[DFT (r2SCAN)] rhombohedral MgPdO3 in No. 148: enthalpy of formation = -1.6 eV atom⁻¹
[DFT-PBEsol] tetragonal SrAgZnSi2 in No. 119: K_0 = 80 GPa
[PET-OMat-S (machine-learned potential)] CuAl2 in Cmmm: cell volume per atom = 15 Å^3/atom [lab value: CuAl2 (I4/mcm): volume 14.96 Å³/atom (diffraction)]
[DFT-PBEsol] cubic Cu7Si in No. 225, uniaxial strain ∥ [110]: +1%: calculated VBM–CBM gap = 0.0 eV